First-principles data

InPb in Pm-3m by DFT-PBEsol => average DOS within approximately ±0.2 eV of the Fermi level 0.485 states/eV per atom, Fermi velocity averaged over the Fermi surface 13.25 10⁵ m/s, C11 41.75 GPa, C12 49.18 GPa, C44 15.16 GPa
AuFeTe2 in Cm, monoclinic by DFT-PBEsol => minimum first-shell coordination distance d_min of Fe 2.473 Å, largest Fe–ligand distance in the first coordination shell 2.550 Å
MgZn2O3 in Cmc21, orthorhombic, -1% biaxial strain in the (010) plane by DFT-PBE => strain energy 1.502 meV per atom, average of the two in-plane principal stresses (tension taken as positive) -1.786 GPa
MnS2 in Pnnm, orthorhombic by AM05 (remark: doubtful) => average DOS within approximately ±0.2 eV of the Fermi level 0.283 states/eV per atom
NaAgGa2S4 in C2/m, monoclinic, at 1 GPa by DFT-PBEsol => average volume per atom 17.6 A^3/atom
ScInN2 in P4/mmm, tetragonal, +1.5% uniaxial strain along [001], other dimensions held by GW (G₀W₀@LDA) => calculated band gap 1.24 eV
CsTlP2S6 in Imm2, orthorhombic, -1.2% biaxial strain in the (100) plane by DFT-PBEsol => average volume per atom 26.3 A^3/atom
C40 CrSi2 in P6222 by rSCAN => average volume per atom 11.6 A^3/atom; vs measured: volume = 12.02 Å³/atom (diffraction)
AlB3N4 in Imm2, orthorhombic, at 2 GPa by PBE+D3(BJ) (remark: doubtful) => mh* (harmonic average over directions) 1.125 m0
Pt2SSe3 in Pm by vdW-DF-cx => average volume per atom 20.5 A^3/atom
MoPtS4, ultrathin sheet by DFT (LDA) => average DOS within approximately ±0.2 eV of the Fermi level 0.527 states/eV per atom
antiperovskite Ca3PbO in Pm-3m, +2% uniaxial strain along [110] by AM05 (remark: without LO-TO splitting) => highest phonon wavenumber at q = 0 (without LO–TO splitting) 290 cm-1
β-NiZn in Pm-3m, cubic, -1.2% uniaxial strain along [001] by DFT-r2SCAN => calculated band gap 0.00 eV
Zn2SSe in P3m1, +3% biaxial strain in the (0001) plane by DFT-PBE (remark: without LO-TO splitting) => highest phonon wavenumber at q = 0 (without LO–TO splitting) 280 cm-1
Fe3Co2O5 in R-3m, rhombohedral by DFT-PBEsol => heat of formation -0.77 eV per atom
Ta2NbAl9 in C2/m by DFT-r2SCAN => average volume per atom 15.6 A^3/atom
β-BaZrP2O8 by DFT-PBEsol => lattice parameter a 5.280 Å, unit-cell edge length c 7.486 Å, density 3.844 g/cc, average nearest-neighbor distance 1.695 Å
Hf2ZrNbO8 in R3m, rhombohedral by DFT-PBE => heat of formation -3.08 eV per atom
SiGe in R-3m, rhombohedral by GFN1-xTB (tight binding) (remark: without LO-TO splitting) => highest phonon wavenumber at q = 0 (without LO–TO splitting) 389 cm-1; vs measured: Si0.5Ge0.5 (diamond-type random alloy, Fd-3m): highest zone-centre phonon = 490 cm⁻¹ (film, 300 K, Raman scattering)
VAl2Sn3 in C2221, orthorhombic by DFT-PBE => lattice parameter a 4.963 Å, cell parameter along the b axis 12.60 Å, unit-cell edge length c 8.458 Å
CdI2-type PdTe2, +1.6% biaxial strain in the (0001) plane by DFT-PBEsol => lattice strain Δd/d0 of the (0001) planes -1.805 %
ScBi2FeO6 in R3, rhombohedral, +2.25% biaxial strain in the (0001) plane by DFT-PBEsol (remark: not the ground state) => magnetic moment 0.50 μB/atom
Sr2SnMnO6 in P-3m1 by DFT-PBEsol (remark: not the ground state) => magnetic moment 0.30 μB/atom
Ga4PAs3 in P-4m2, tetragonal by DFT-PBEsol (remark: doubtful) => direction-averaged optical dielectric constant 13.61, n∞ (orientational average) 3.689; vs measured: GaAs0.75P0.25 (alloy): refractive index = 3.45 (polycrystal, at 780 nm, 87 K, Se- or Te-doped, n~1e18 cm-3); GaP0.25As0.75 (alloy): electronic permittivity = 10.087 (single crystal, 87 K, infrared optical measurement)